Simulation summary

## B4Al2P5As (Pmm2, #25)
PET-MAD-S 1.6 (machine-learned potential) results
shear modulus (VRH average): 89.68 GPa
E_VRH: 215.8 GPa
VRH Poisson's ratio: 0.203
empirical-model Hv: 13.54 GPa
polycrystalline P-wave velocity: 8.808 km s⁻¹
transverse wave speed c_T in a polycrystalline solid: 5.375 km s⁻¹

## PbBi2Se4 (lead bismuth selenide), 2D form, +2% uniaxial strain in its plane, at right angles to a shortest lattice vector
DFT-PBE results
IP: 5.94 eV

## HfTiO4 (C2/m), -0.8% biaxial strain in the (001) plane
DFT-PBEsol results
longest center-to-vertex distance in the Ti coordination polyhedron: 1.982 angstrom
perpendicular strain ε_⊥ along the (001) normal: 0.800 %

## Si3CGe2 (P3m1, #156), +0.75% biaxial strain in the (0001) plane
DFT-PBEsol results
cell parameter a: 3.670 angstrom
c lattice constant: 9.086 angstrom
mass density: 3.785 g/cm3
average distance from each atom to its closest neighbor: 2.158 angstrom
minimum first-shell distance around C: 1.904 angstrom
longest center-to-vertex distance in the C coordination polyhedron: 1.904 angstrom

## CsLiCoF4 (P21/c)
PBE+U results
highest spin moment of any atom: 2.750 μB

## nickeline (NiAs) (P63/mmc)
DFT-PBE results
atomic volume: 14.5 A^3/atom
experiment: volume 14.07 Å³/atom (diffraction)

## RbNbO3 (rubidium niobium oxide) (Pm-3m, #221), on the lattice of KNbO3
DFT-PBEsol results
average distance from each atom to its closest neighbor: 2.158 angstrom
average of the 12 shortest interatomic distances from the Rb site: 2.819 angstrom

## AlB7P8 (Imm2), at 1.5 GPa
PBE+D3(BJ) results
electronic density of states near the Fermi level (within about 0.4 eV): 0.064 states/eV per atom

## Mo-Rh compound Mo2Rh3 (P-3m1, #164)
DFT-r2SCAN results
electronic density of states near the Fermi level (within about 0.2 eV): 1.277 states/eV per atom

## Hf3Si3N8 (Imm2), at 16 GPa
DFT (LDA) results
electron band mass: 0.88 m0

## η2-AlCu
EAM (force field) results
relative energy vs. the P-1 polymorph: 0.00 meV atom⁻¹

## Ca3Co2Ge3 (Cmcm)
DFT-PBE results
total magnetic moment per atom: 0.00 μB per atom